Q: What does r²SCAN give for Al2O3 [#8]?
A: The atomic volume is 10.1 Å^3/atom.
Experimentally, Al2O3 (R-3c) has a volume of 8.49 Å³/atom (298 K, diffraction).

Q: What does the bands' velocities (r²SCAN, with PBEsol's spin-orbit correction) give for Lu4Bi3Te [#221] (spin-orbit: if heavy)?
A: The plasma energy ħω_p calculated with r2SCAN, including any SOC shift is 3.48 eV.

Q: What does r²SCAN give for a (010)-oriented surface of LiBO2 [#12]?
A: The E_surf is 0.28 J m⁻².

Task: estimate the PBEsol result for Ti3Cu [Pm-3n].
Answer: formation energy from the elements -0.07 eV atom⁻¹